DFT results

* titanium tin carbide MAX phase: LDA volume per atom 14 Å^3/atom
* CuLaSi (#194): PBEsol volume per atom 21 Å^3/atom; vs experimental value: volume = 21.41 Å³/atom (diffraction)
* LiBC (lithium borocarbide) (#194), at 3 GPa: r2SCAN volume per atom 7 Å^3/atom
* GeSi3 (#115): Tersoff (force field) volume per atom 21 Å^3/atom
* w-boron nitride, at 10 GPa: MACE-MPA-0 (machine-learned potential) volume per atom 6 Å^3/atom; vs experimental value: BN (F-43m) at ambient pressure: volume = 5.91 Å³/atom (diffraction)
* LiZnP (F-43m): r2SCAN volume per atom 15 Å^3/atom; vs experimental value: volume = 16.08 Å³/atom (diffraction)
* LuLiO2 (#141): PBEsol volume per atom 12 Å^3/atom
* RhPtIr2 (P4/mmm): PET-OMat-S (machine-learned potential) volume per atom 15 Å^3/atom
* CsCl-type MgPd (Pm-3m): PBEsol volume per atom 16 Å^3/atom; vs experimental value: volume = 15.19 Å³/atom (diffraction)
* cubic boron monoarsenide, +1.5% biaxial strain in the (001) plane: PBE+D3(BJ) volume per atom 14 Å^3/atom; vs experimental value: unstrained BAs (F-43m): volume = 13.63 Å³/atom (diffraction)
* GeSSe (#156), -1.5% uniaxial strain along [0001]: PET-OMat-S+D3(BJ) (machine-learned potential) volume per atom 21 Å^3/atom
* α-germanium(II) telluride: LDA volume per atom 26 Å^3/atom; vs experimental value: GeTe (Fm-3m): volume = 26.81 Å³/atom (diffraction)
* Al2Ru3Ti (#164): PET-OMAD-S (machine-learned potential) volume per atom 13 Å^3/atom
* NbWC (#160): PBE volume per atom 13 Å^3/atom
* AgRhO2 (R-3m): r2SCAN volume per atom 12 Å^3/atom
* ZnCd2S3 (#156): Stillinger-Weber (force field) volume per atom 23 Å^3/atom
* anti-NiAs-type niobium(III) nitride, at 8 GPa: r2SCAN volume per atom 10 Å^3/atom; vs experimental value: NbN (P63/mmc) at ambient pressure: volume = 10.55 Å³/atom (diffraction)
* cubic ceric oxide, -0.75% biaxial strain in the (001) plane: PBEsol volume per atom 13 Å^3/atom; vs experimental value: unstrained CeO2 (Fm-3m): volume = 13.18 Å³/atom (298 K, diffraction)
* IrRu (#164): SevenNet-0 (machine-learned potential) volume per atom 14 Å^3/atom
* rock-salt lanthanum monosulphide (#225), at 2 GPa: PBEsol volume per atom 24 Å^3/atom; vs experimental value: LaS (Fm-3m) at ambient pressure: volume = 25.08 Å³/atom (diffraction)
* LiRbS (#129): PET-OMAD-S (machine-learned potential) volume per atom 23 Å^3/atom; vs experimental value: volume = 23.67 Å³/atom (diffraction)
* hexagonal close-packed titanium, -1.5% biaxial strain in the (0001) plane: GFN1-xTB (tight binding) volume per atom 18 Å^3/atom; vs experimental value: unstrained Ti (P63/mmc): volume = 17.64 Å³/atom (diffraction)
* B2 ZnY (#221): PET-OMat-S (machine-learned potential) volume per atom 23 Å^3/atom; vs experimental value: volume = 22.56 Å³/atom (diffraction)
* half-Heusler NiScSb: LDA volume per atom 18 Å^3/atom
* Li3Sb (trilithium antimonide) (#225), +0.8% biaxial strain in the (001) plane: PBEsol volume per atom 17 Å^3/atom; vs experimental value: unstrained Li3Sb (Fm-3m): volume = 17.75 Å³/atom (diffraction)
* TlInS2 (thallium indium sulfide) (#140): PET-OMat-S (machine-learned potential) volume per atom 27 Å^3/atom; vs experimental value: TlInS2 (P63/mmc): volume = 23.43 Å³/atom (diffraction)
* zinc-blende SnGe: PBEsol volume per atom 28 Å^3/atom
* cubic cadmium difluoride, at 2.5 GPa: LDA volume per atom 12 Å^3/atom; vs experimental value: CdF2 (Fm-3m) at ambient pressure: volume = 13.03 Å³/atom (diffraction)
* InScN2 (#156), +1.2% biaxial strain in the (0001) plane: PBEsol volume per atom 15 Å^3/atom
* cubic barium dichloride, at 4 GPa: PBEsol volume per atom 29 Å^3/atom; vs experimental value: BaCl2 (Fm-3m) at ambient pressure: volume = 32.95 Å³/atom (diffraction)
* Ruddlesden-Popper Sr2TiO4 (I4/mmm), -0.5% uniaxial strain along [001]: rigid-ion Morse (force field) volume per atom 14 Å^3/atom; vs experimental value: unstrained Sr2TiO4 (I4/mmm): volume = 13.58 Å³/atom (diffraction)
* purple gold (AuAl2), +1% biaxial strain in the (001) plane: LDA volume per atom 18 Å^3/atom; vs experimental value: unstrained AuAl2 (Fm-3m): volume = 18.00 Å³/atom (diffraction)